Computed values

When magnesium sesquicarbide (C2/m, No. 12) (-1.5% isotropic strain within the (100) plane) is calculated with DFT-PBEsol, the mean atomic volume is 10.6 Å³/atom.

When Zn$_5$S$_2$SeTe$_2$ (R3m, No. 160) (uniaxial [1$\bar{1}$00] strain of +0.5%) is calculated with Stillinger-Weber (force field), the mean atomic volume is 24.0 Å³/atom.

When Na$_3$TeF (Pm$\bar{3}$m, No. 221) is calculated with HSE12+SOC, the mean atomic volume is 20.5 Å³/atom.

When Ca$_3$W$_2$N$_6$ (I4/mmm, No. 139) (-2.4% isotropic strain within the (001) plane) is calculated with PET-MAD-S 1.6 (machine-learned potential), the mean atomic volume is 13.1 Å³/atom.

When ScNbCo$_4$ (F$\bar{4}$3m, No. 216) (+2% isotropic strain within the (110) plane) is calculated with PET-OMat-S (machine-learned potential), the mean atomic volume is 13.3 Å³/atom.

We ran DFT-HSE06 on Cd2HfO4 (C2/m) (+2.25% biaxial strain in the (001) plane) and found that its mean atomic volume is 14.7 Å³/atom.

We ran AM05 on vanadium disilicide (Fddd, No. 70) (-1% isotropic strain within the (100) plane) and found that its mean atomic volume is 12.2 Å³/atom. In the lab, unstrained VSi2 (P6422) shows a volume of 12.82 Å³/atom (diffraction).

We ran HSEsol on InAl$_6$Sb$_3$As$_4$ (C2/m, No. 12) (under an applied pressure of 4 GPa) and found that its mean atomic volume is 19.6 Å³/atom.

We ran SG4 on Nb6VZn (I4/mmm) and found that its mean atomic volume is 16.6 Å³/atom.

We ran DFT-r2SCAN on digallium pentatelluride (I4/m, No. 87) (uniaxial [001] strain of +2.4%) and found that its mean atomic volume is 33.3 Å³/atom.

When MoGe (P4/nmm, No. 129) is calculated with DFT-r2SCAN, the mean atomic volume is 15.1 Å³/atom.

When Ti2VAu (P42/mmc) is calculated with OFR2, the mean atomic volume is 15.4 Å³/atom.

We ran DFT-HSE06 on LaHfCu2 (P4/mmm) and found that its mean atomic volume is 20.5 Å³/atom.

We ran PET-OMat-S (machine-learned potential) on wulfenite (lead molybdate) and found that its mean atomic volume is 15.5 Å³/atom. Experimentally, PbMoO4 (I41/a) has a volume of 14.88 Å³/atom (diffraction).

When Cs$_2$GeP$_2$ (Ibam, No. 72) is calculated with DFT (LDA), the mean atomic volume is 31.8 Å³/atom.

We ran DFT-PBEsol on MgAl$_2$SnO$_6$ (R3, No. 146) (+1% isotropic strain within the (0001) plane) and found that its mean atomic volume is 9.9 Å³/atom.